Calculated properties

Compound; Symmetry; Functional; Cell volume per atom [Å³/atom]; experiment
RbInS2; I4/mcm; r²SCAN; 27.7; RbInS2 (C2/c): volume 29.33 Å³/atom (diffraction)
cubic Zr₂C; Fd3̄m, #227; r²SCAN; 17.5; -
rhombohedral Fr₃Sb₂Cl₉; R3m, #160; r2SCAN+rVV10; 32.4; -
LaIrPb; P-62m; r²SCAN; 24.1; -
triclinic LiCo₂GeO₅; P1̄, #2; r2SCAN+U; 9.7; -
cubic YbHfO₃; Pm3̄m, #221; PBE; 14.0; -
monoclinic Mn₄FeGe; C2/m, #12; r²SCAN; 13.4; -
trigonal Cs₂Tc(PO₄)₂; P3̄, #147; r²SCAN; 17.2; -
hexagonal Ti₅ZnSb₃; P6₃/mcm, #193; PBE; 17.9; -
hexagonal CaZnSn; P6₃/mmc, #194; r²SCAN; 25.1; CaZnSn (P63mc): volume 23.86 Å³/atom (diffraction)
tetragonal Mn₂OF₂; I4̄2d, #122; r2SCAN+U; 12.2; -
rhombohedral AcSI; R3̄m, #166; r²SCAN; 39.9; -